First-principles data

Ta2MoH2 (Imm2), element: H; PBEsol, harmonic; lowest optical phonon at Γ (negative if imaginary) by PBEsol: 116 cm⁻¹; highest phonon at Γ without the LO shift by PBEsol: 1548 cm⁻¹; lowest phonon among the waves that double the cell (negative if imaginary) by PBEsol: 74 cm⁻¹; most imaginary phonon (negative, or 0 if there is none) by PBEsol: 0 cm⁻¹; top of the phonon spectrum by PBEsol: 1551 cm⁻¹; mean phonon frequency by PBEsol: 616 cm⁻¹
intermetallic PdAuAl$_{4}$ (I4$_{1}$/amd); PBEsol, harmonic; lowest optical phonon at Γ (negative if imaginary) by PBEsol: 89 cm⁻¹; highest phonon at Γ without the LO shift by PBEsol: 324 cm⁻¹; lowest phonon among the waves that double the cell (negative if imaginary) by PBEsol: 56 cm⁻¹; most imaginary phonon (negative, or 0 if there is none) by PBEsol: 0 cm⁻¹; top of the phonon spectrum by PBEsol: 324 cm⁻¹; mean phonon frequency by PBEsol: 204 cm⁻¹
half-Heusler HfIrSb (F-43m), element: Sb; PBEsol, harmonic; lowest optical phonon at Γ (negative if imaginary) by PBEsol: 163 cm⁻¹; highest phonon at Γ without the LO shift by PBEsol: 178 cm⁻¹; lowest phonon among the waves that double the cell (negative if imaginary) by PBEsol: 85 cm⁻¹; most imaginary phonon (negative, or 0 if there is none) by PBEsol: 0 cm⁻¹; top of the phonon spectrum by PBEsol: 207 cm⁻¹; mean phonon frequency by PBEsol: 144 cm⁻¹
B2 ScIr; PBEsol, harmonic; lowest optical phonon at Γ (negative if imaginary) by PBEsol: 212 cm⁻¹; highest phonon at Γ without the LO shift by PBEsol: 212 cm⁻¹; lowest phonon among the waves that double the cell (negative if imaginary) by PBEsol: 111 cm⁻¹; most imaginary phonon (negative, or 0 if there is none) by PBEsol: 0 cm⁻¹; top of the phonon spectrum by PBEsol: 350 cm⁻¹; mean phonon frequency by PBEsol: 181 cm⁻¹
RaAl$_{2}$F$_{8}$ (radium aluminum fluoride) (I$\bar{4}$2m); PBEsol, harmonic; lowest optical phonon at Γ (negative if imaginary) by PBEsol: -9 cm⁻¹; highest phonon at Γ without the LO shift by PBEsol: 643 cm⁻¹; lowest phonon among the waves that double the cell (negative if imaginary) by PBEsol: -36 cm⁻¹; most imaginary phonon (negative, or 0 if there is none) by PBEsol: -36 cm⁻¹; top of the phonon spectrum by PBEsol: 744 cm⁻¹
Ba2CaCl6 (Immm); PBEsol, harmonic; lowest optical phonon at Γ (negative if imaginary) by PBEsol: 61 cm⁻¹; highest phonon at Γ without the LO shift by PBEsol: 201 cm⁻¹; lowest phonon among the waves that double the cell (negative if imaginary) by PBEsol: 28 cm⁻¹; most imaginary phonon (negative, or 0 if there is none) by PBEsol: 0 cm⁻¹; top of the phonon spectrum by PBEsol: 235 cm⁻¹; mean phonon frequency by PBEsol: 128 cm⁻¹
cubic sodium metatantalate (Pm$\bar{3}$m), element: Na; PBEsol, harmonic; lowest optical phonon at Γ (negative if imaginary) by PBEsol: -59 cm⁻¹; highest phonon at Γ without the LO shift by PBEsol: 580 cm⁻¹; lowest phonon among the waves that double the cell (negative if imaginary) by PBEsol: -120 cm⁻¹; most imaginary phonon (negative, or 0 if there is none) by PBEsol: -120 cm⁻¹; top of the phonon spectrum by PBEsol: 968 cm⁻¹; frequency of the octahedra's tilt (negative if imaginary) by PBEsol: -120 cm⁻¹
Ra2SrF6 (I4/mmm); PBEsol, harmonic; lowest optical phonon at Γ (negative if imaginary) by PBEsol: 56 cm⁻¹; highest phonon at Γ without the LO shift by PBEsol: 331 cm⁻¹; lowest phonon among the waves that double the cell (negative if imaginary) by PBEsol: 31 cm⁻¹; most imaginary phonon (negative, or 0 if there is none) by PBEsol: 0 cm⁻¹; top of the phonon spectrum by PBEsol: 335 cm⁻¹; mean phonon frequency by PBEsol: 175 cm⁻¹
layered LiCoO2 (R-3m); PBEsol, harmonic; lowest optical phonon at Γ (negative if imaginary) by PBEsol: 240 cm⁻¹; highest phonon at Γ without the LO shift by PBEsol: 585 cm⁻¹; lowest phonon among the waves that double the cell (negative if imaginary) by PBEsol: 84 cm⁻¹; most imaginary phonon (negative, or 0 if there is none) by PBEsol: 0 cm⁻¹; top of the phonon spectrum by PBEsol: 624 cm⁻¹; mean phonon frequency by PBEsol: 410 cm⁻¹; vs lab value: highest zone-centre phonon = 595 cm⁻¹ (rhombohedral layered, Raman spectroscopy)
LiGe (P4/mmm); PBEsol, harmonic; lowest optical phonon at Γ (negative if imaginary) by PBEsol: 243 cm⁻¹; highest phonon at Γ without the LO shift by PBEsol: 362 cm⁻¹; lowest phonon among the waves that double the cell (negative if imaginary) by PBEsol: 75 cm⁻¹; most imaginary phonon (negative, or 0 if there is none) by PBEsol: 0 cm⁻¹; top of the phonon spectrum by PBEsol: 397 cm⁻¹; mean phonon frequency by PBEsol: 214 cm⁻¹
intermetallic Sc$_{4}$Sn$_{3}$ (I$\bar{4}$3d); PBEsol, harmonic; lowest optical phonon at Γ (negative if imaginary) by PBEsol: 84 cm⁻¹; highest phonon at Γ without the LO shift by PBEsol: 222 cm⁻¹; lowest phonon among the waves that double the cell (negative if imaginary) by PBEsol: 56 cm⁻¹; most imaginary phonon (negative, or 0 if there is none) by PBEsol: 0 cm⁻¹; top of the phonon spectrum by PBEsol: 229 cm⁻¹; mean phonon frequency by PBEsol: 154 cm⁻¹
intermetallic MgRh$_{2}$Al (Fm$\bar{3}$m); PBEsol, harmonic; lowest optical phonon at Γ (negative if imaginary) by PBEsol: 194 cm⁻¹; highest phonon at Γ without the LO shift by PBEsol: 346 cm⁻¹; lowest phonon among the waves that double the cell (negative if imaginary) by PBEsol: 128 cm⁻¹; most imaginary phonon (negative, or 0 if there is none) by PBEsol: 0 cm⁻¹; top of the phonon spectrum by PBEsol: 378 cm⁻¹; mean phonon frequency by PBEsol: 230 cm⁻¹
Sr2LaN2 (P-3m1); PBEsol, harmonic; lowest optical phonon at Γ (negative if imaginary) by PBEsol: -50 cm⁻¹; highest phonon at Γ without the LO shift by PBEsol: 446 cm⁻¹; lowest phonon among the waves that double the cell (negative if imaginary) by PBEsol: -50 cm⁻¹; most imaginary phonon (negative, or 0 if there is none) by PBEsol: -50 cm⁻¹; top of the phonon spectrum by PBEsol: 447 cm⁻¹
Os$_{2}$AlSi (osmium aluminum silicide) (Fm$\bar{3}$m); PBEsol, harmonic; lowest optical phonon at Γ (negative if imaginary) by PBEsol: 129 cm⁻¹; highest phonon at Γ without the LO shift by PBEsol: 373 cm⁻¹; lowest phonon among the waves that double the cell (negative if imaginary) by PBEsol: 53 cm⁻¹; most imaginary phonon (negative, or 0 if there is none) by PBEsol: 0 cm⁻¹; top of the phonon spectrum by PBEsol: 403 cm⁻¹; mean phonon frequency by PBEsol: 229 cm⁻¹
intermetallic ZrRuSn (P$\bar{6}$2m), element: Sn; PBEsol, harmonic; lowest optical phonon at Γ (negative if imaginary) by PBEsol: 89 cm⁻¹; highest phonon at Γ without the LO shift by PBEsol: 226 cm⁻¹; lowest phonon among the waves that double the cell (negative if imaginary) by PBEsol: 43 cm⁻¹; most imaginary phonon (negative, or 0 if there is none) by PBEsol: 0 cm⁻¹; top of the phonon spectrum by PBEsol: 246 cm⁻¹; mean phonon frequency by PBEsol: 152 cm⁻¹
ThIr$_{2}$BeB (thorium iridium beryllium boride) (I4mm), element: Ir; PBEsol, harmonic; lowest optical phonon at Γ (negative if imaginary) by PBEsol: 103 cm⁻¹; highest phonon at Γ without the LO shift by PBEsol: 537 cm⁻¹; lowest phonon among the waves that double the cell (negative if imaginary) by PBEsol: 74 cm⁻¹; most imaginary phonon (negative, or 0 if there is none) by PBEsol: 0 cm⁻¹; top of the phonon spectrum by PBEsol: 548 cm⁻¹; mean phonon frequency by PBEsol: 264 cm⁻¹
LiBe$_{2}$As$_{2}$ (lithium beryllium arsenide) (P$\bar{3}$m1); PBEsol, harmonic; lowest optical phonon at Γ (negative if imaginary) by PBEsol: 119 cm⁻¹; highest phonon at Γ without the LO shift by PBEsol: 499 cm⁻¹; lowest phonon among the waves that double the cell (negative if imaginary) by PBEsol: 48 cm⁻¹; most imaginary phonon (negative, or 0 if there is none) by PBEsol: 0 cm⁻¹; top of the phonon spectrum by PBEsol: 543 cm⁻¹; mean phonon frequency by PBEsol: 279 cm⁻¹
Li3BN2 (C2/m); PBEsol, harmonic; lowest optical phonon at Γ (negative if imaginary) by PBEsol: 94 cm⁻¹; highest phonon at Γ without the LO shift by PBEsol: 1697 cm⁻¹; lowest phonon among the waves that double the cell (negative if imaginary) by PBEsol: -78 cm⁻¹; most imaginary phonon (negative, or 0 if there is none) by PBEsol: -78 cm⁻¹; top of the phonon spectrum by PBEsol: 1801 cm⁻¹
LiN (lithium nitride) (P4/mbm); PBEsol, harmonic; lowest optical phonon at Γ (negative if imaginary) by PBEsol: 109 cm⁻¹; highest phonon at Γ without the LO shift by PBEsol: 1550 cm⁻¹; lowest phonon among the waves that double the cell (negative if imaginary) by PBEsol: 45 cm⁻¹; most imaginary phonon (negative, or 0 if there is none) by PBEsol: 0 cm⁻¹; top of the phonon spectrum by PBEsol: 1550 cm⁻¹; mean phonon frequency by PBEsol: 453 cm⁻¹
intermetallic PtIn (P6/mmm); PBEsol, harmonic; lowest optical phonon at Γ (negative if imaginary) by PBEsol: 51 cm⁻¹; highest phonon at Γ without the LO shift by PBEsol: 197 cm⁻¹; lowest phonon among the waves that double the cell (negative if imaginary) by PBEsol: 41 cm⁻¹; most imaginary phonon (negative, or 0 if there is none) by PBEsol: 0 cm⁻¹; top of the phonon spectrum by PBEsol: 223 cm⁻¹; mean phonon frequency by PBEsol: 114 cm⁻¹
Ru$_{3}$P$_{2}$ (ruthenium phosphide) (P$\bar{3}$m1); PBEsol, harmonic; lowest optical phonon at Γ (negative if imaginary) by PBEsol: 155 cm⁻¹; highest phonon at Γ without the LO shift by PBEsol: 417 cm⁻¹; lowest phonon among the waves that double the cell (negative if imaginary) by PBEsol: 32 cm⁻¹; most imaginary phonon (negative, or 0 if there is none) by PBEsol: 0 cm⁻¹; top of the phonon spectrum by PBEsol: 441 cm⁻¹; mean phonon frequency by PBEsol: 244 cm⁻¹
CuNi$_{3}$O$_{4}$ (copper nickel oxide) (Cmmm); PBEsol, harmonic; lowest optical phonon at Γ (negative if imaginary) by PBEsol: 134 cm⁻¹; highest phonon at Γ without the LO shift by PBEsol: 475 cm⁻¹; lowest phonon among the waves that double the cell (negative if imaginary) by PBEsol: 78 cm⁻¹; most imaginary phonon (negative, or 0 if there is none) by PBEsol: 0 cm⁻¹; top of the phonon spectrum by PBEsol: 475 cm⁻¹; mean phonon frequency by PBEsol: 269 cm⁻¹
AlB2-type LuB2 (P6/mmm); PBEsol, harmonic; lowest optical phonon at Γ (negative if imaginary) by PBEsol: 362 cm⁻¹; highest phonon at Γ without the LO shift by PBEsol: 700 cm⁻¹; lowest phonon among the waves that double the cell (negative if imaginary) by PBEsol: 129 cm⁻¹; most imaginary phonon (negative, or 0 if there is none) by PBEsol: 0 cm⁻¹; top of the phonon spectrum by PBEsol: 732 cm⁻¹; mean phonon frequency by PBEsol: 420 cm⁻¹
LaCoGe$_{3}$ (lanthanum cobalt germanide) (I4mm), element: La; PBEsol, harmonic; lowest optical phonon at Γ (negative if imaginary) by PBEsol: 111 cm⁻¹; highest phonon at Γ without the LO shift by PBEsol: 285 cm⁻¹; lowest phonon among the waves that double the cell (negative if imaginary) by PBEsol: 72 cm⁻¹; most imaginary phonon (negative, or 0 if there is none) by PBEsol: 0 cm⁻¹; top of the phonon spectrum by PBEsol: 296 cm⁻¹; mean phonon frequency by PBEsol: 164 cm⁻¹
double perovskite Cs2KBiF6; PBEsol, harmonic; lowest optical phonon at Γ (negative if imaginary) by PBEsol: -69 cm⁻¹; highest phonon at Γ without the LO shift by PBEsol: 458 cm⁻¹; lowest phonon among the waves that double the cell (negative if imaginary) by PBEsol: -66 cm⁻¹; most imaginary phonon (negative, or 0 if there is none) by PBEsol: -69 cm⁻¹; top of the phonon spectrum by PBEsol: 458 cm⁻¹
BaLa$_{2}$PtO$_{5}$ (barium lanthanum platinum oxide) (P4/mbm), element: Ba; PBEsol, harmonic; lowest optical phonon at Γ (negative if imaginary) by PBEsol: 73 cm⁻¹; highest phonon at Γ without the LO shift by PBEsol: 693 cm⁻¹; lowest phonon among the waves that double the cell (negative if imaginary) by PBEsol: 50 cm⁻¹; most imaginary phonon (negative, or 0 if there is none) by PBEsol: 0 cm⁻¹; top of the phonon spectrum by PBEsol: 694 cm⁻¹; mean phonon frequency by PBEsol: 256 cm⁻¹
KBe$_{2}$P$_{2}$ (potassium beryllium phosphide) (I4/mmm), element: K; PBEsol, harmonic; lowest optical phonon at Γ (negative if imaginary) by PBEsol: 120 cm⁻¹; highest phonon at Γ without the LO shift by PBEsol: 470 cm⁻¹; lowest phonon among the waves that double the cell (negative if imaginary) by PBEsol: 69 cm⁻¹; most imaginary phonon (negative, or 0 if there is none) by PBEsol: 0 cm⁻¹; top of the phonon spectrum by PBEsol: 550 cm⁻¹; mean phonon frequency by PBEsol: 298 cm⁻¹
LiNi$_{3}$O$_{4}$ (lithium nickel oxide) (Cmmm); PBEsol, harmonic; lowest optical phonon at Γ (negative if imaginary) by PBEsol: 164 cm⁻¹; highest phonon at Γ without the LO shift by PBEsol: 510 cm⁻¹; lowest phonon among the waves that double the cell (negative if imaginary) by PBEsol: 87 cm⁻¹; most imaginary phonon (negative, or 0 if there is none) by PBEsol: 0 cm⁻¹; top of the phonon spectrum by PBEsol: 530 cm⁻¹; mean phonon frequency by PBEsol: 306 cm⁻¹
ThCr2Si2-type BaPd$_{2}$As$_{2}$ (I4/mmm), element: Ba; PBEsol, harmonic; lowest optical phonon at Γ (negative if imaginary) by PBEsol: -34 cm⁻¹; highest phonon at Γ without the LO shift by PBEsol: 182 cm⁻¹; lowest phonon among the waves that double the cell (negative if imaginary) by PBEsol: -17 cm⁻¹; most imaginary phonon (negative, or 0 if there is none) by PBEsol: -34 cm⁻¹; top of the phonon spectrum by PBEsol: 184 cm⁻¹
intermetallic Mg$_{3}$In (Fm$\bar{3}$m); PBEsol, harmonic; lowest optical phonon at Γ (negative if imaginary) by PBEsol: 117 cm⁻¹; highest phonon at Γ without the LO shift by PBEsol: 224 cm⁻¹; lowest phonon among the waves that double the cell (negative if imaginary) by PBEsol: -50 cm⁻¹; frequency of the most imaginary phonon by PBEsol (negative, or 0 if there is none): -50 cm⁻¹; top of the phonon spectrum by PBEsol: 246 cm⁻¹
RbWN$_{2}$ (rubidium tungsten nitride) (Fd$\bar{3}$m); PBEsol, harmonic; lowest optical phonon at Γ (negative if imaginary) by PBEsol: -82 cm⁻¹; highest phonon at Γ without the LO shift by PBEsol: 1067 cm⁻¹; lowest phonon among the waves that double the cell (negative if imaginary) by PBEsol: -93 cm⁻¹; most imaginary phonon (negative, or 0 if there is none) by PBEsol: -93 cm⁻¹; top of the phonon spectrum by PBEsol: 1067 cm⁻¹
Ti$_{2}$SnAs (titanium tin arsenide) (P$\bar{6}$m2), element: Sn; PBEsol, harmonic; lowest optical phonon at Γ (negative if imaginary) by PBEsol: 94 cm⁻¹; highest phonon at Γ without the LO shift by PBEsol: 330 cm⁻¹; lowest phonon among the waves that double the cell (negative if imaginary) by PBEsol: 67 cm⁻¹; most imaginary phonon (negative, or 0 if there is none) by PBEsol: 0 cm⁻¹; top of the phonon spectrum by PBEsol: 330 cm⁻¹; mean phonon frequency by PBEsol: 185 cm⁻¹